monoclinic scandium iridium titanium silicide ScIrTiSi₂ (space group #12)
functional: vdW-DF2
remark: doubtful: it includes the strain energy of another functional's geometry
formation energy: -0.67 eV per atom

tetragonal rubidium scandium bismuth sulfide Rb₂Sc₂Bi₂S (space group #139)
functional: PBEsol+SOC
density of states within about 0.2 eV of the Fermi energy: 0.187 states/eV per atom

triclinic C₄₀H₂₄S₂ (space group #2)
functional: rVV10
lattice parameter a: 7.326 angstrom
lattice parameter b: 8.554 angstrom
cell length c: 11.68 angstrom
crystal density: 1.417 g/cm^3
avg. NN distance r_NN: 1.183 angstrom
shortest center-to-vertex distance in the C coordination polyhedron: 1.086 angstrom
measured: a = 7.505, b = 8.63, c = 11.651 Å (single crystal, 200 K, single-crystal X-ray diffraction, on the paper's own axes)

rhombohedral BiAuRb₂Cs₃Sb (space group #160)
functional: MS0
remark: doubtful
directionally averaged hole effective mass (harmonic mean): 1.070 m₀

BaMnBi2O8 (space group C2/m)
functional: PBEsol
max. atomic spin moment m_s: 2.499 Bohr magnetons

hexagonal Tl-Bi compound TlBi₂ (space group #191)
functional: SevenNet-0 (machine-learned potential)
volume per atom: 32.6 A^3/atom

A15 V₃Ge, under uniaxial strain of +1.5% in the [110] direction, other dimensions fixed
functional: r2SCAN
avg. NN distance r_NN: 2.441 angstrom
shortest center-to-vertex distance in the Ge coordination polyhedron: 2.656 angstrom
maximum first-shell bond length around germanium: 2.666 angstrom

orthorhombic Nb-Mo compound Nb₃Mo₁₃ (space group #38), under an applied pressure of 5 GPa
functional: HSE06
volume per atom: 15.5 A^3/atom

KRb5Ag2Br4 (space group C2/m), -1.5% uniaxial strain along [100]
functional: HSE06
maximum first-shell bond length around rubidium: 3.655 angstrom
mean transverse normal strain: 0.464 %

tetragonal NbSrNO₂ (space group #99)
functional: r2SCAN
K_0: 94 GPa

monoclinic lithium cadmium indium selenide LiCdInSe₃ (space group #8), (010) biaxial strain, ε = +3%
functional: PBEsol
electron effective mass: 0.14 m₀

hexagonal zinc selenide ZnSe (space group #186), -2.4% [112̄0] uniaxial strain
functional: HISS
calculated minimum direct energy gap: 2.870 eV
measured: unstrained ZnSe (cubic, F-43m): band gap 2.8 eV